DFT results

ordered BaZr0.5Ti0.5O3 (P4/mmm), +1% isotropic strain within the (100) plane by DFT (PBE) => strain energy 2.531 meV per atom, average in-plane normal stress (+ tensile, − compressive) 3.075 GPa
SI2 (sulfur diiodide) (P4_2/mnm) by r2SCAN+D3(BJ) => calculated density 4.160 g/cm³, mean nearest-neighbour distance 2.691 Å, cell parameter a 7.790 Å, length of lattice vector c 3.761 Å, average of the 4 shortest interatomic distances from the S site 2.691 Å
Ta2W3N5 (P-6m2), +0.8% isotropic strain within the (0001) plane by DFT (PBE) => average DOS within approximately ±0.2 eV of the Fermi level 0.365 states/eV per atom, strain energy 2.752 meV per atom, average in-plane normal stress (+ tensile, − compressive) 5.351 GPa
AuCuSn8 (C222), -1% uniaxial strain along [100] by MACE-MPA-0 (machine-learned potential) => strain energy 0.299 meV per atom, applied uniaxial stress (σ > 0 for tension) -0.380 GPa
HfNiSi (F-43m) by PET-OMat-S (machine-learned potential) => vL (polycrystal) 5.574 km/s, vt (polycrystal) 3.204 km/s, Debye temperature derived from elastic moduli 420.4 K
TaMoN2 (P-3m1) by DFT (r2SCAN) => average DOS within approximately ±0.2 eV of the Fermi level 0.389 states/eV per atom, avg. Fermi velocity vF 6.253 10⁵ m/s
Cd5SeTe4 (I-4) by GLLB-SC => computed lowest direct bandgap 1.399 eV; vs lab value: Cd5SeTe4 (alloy, F-43m): band gap 1.43 eV (photoluminescence)
CrNbN2 (Imma) by hybrid DFT (HSE06) => maximum site-projected spin moment 2.504 Bohr magnetons
Ta2VSi6 (C222) by PET-OMat-S (machine-learned potential) => K0 180 GPa
ZrSn2PtS8 (C2/m) by DFT (PBEsol) => enthalpy of formation -0.7 eV atom⁻¹
PtNi3 (Pm-3m), using the MnNi3 cell parameters by r2SCAN+rVV10 => DOS at EF 1.258 states/eV per atom, spin polarization around the Fermi energy -78.23 %, maximum site-projected spin moment 0.773 Bohr magnetons
SnWTe4 (P-6m2), +3% isotropic strain within the (0001) plane by rev-vdW-DF2 => out-of-plane strain normal to (0001) -1.255 %
ordered Hg0.4Mg0.6S0.4Se0.6 (R3m) by PET-OMat-S (machine-learned potential) => polycrystalline shear modulus in the Voigt-Reuss-Hill approximation 15.96 GPa, VRH-averaged elastic modulus E 42.95 GPa, ν_VRH 0.346, vL (polycrystal) 3.761 km/s, vt (polycrystal) 1.827 km/s, Debye temperature derived from elastic moduli 203.9 K
SnGeO4 (Cc), on the lattice of SnSiO4 by HSE06@PBE => computed lowest direct bandgap 4.576 eV
Zr6AlSb (C2/m) by DFT (PBEsol) => average DOS within approximately ±0.2 eV of the Fermi level 1.087 states/eV per atom
NbAl (P-6m2) by DFT (PBEsol) => average DOS within approximately ±0.2 eV of the Fermi level 0.693 states/eV per atom, avg. Fermi velocity vF 4.768 10⁵ m/s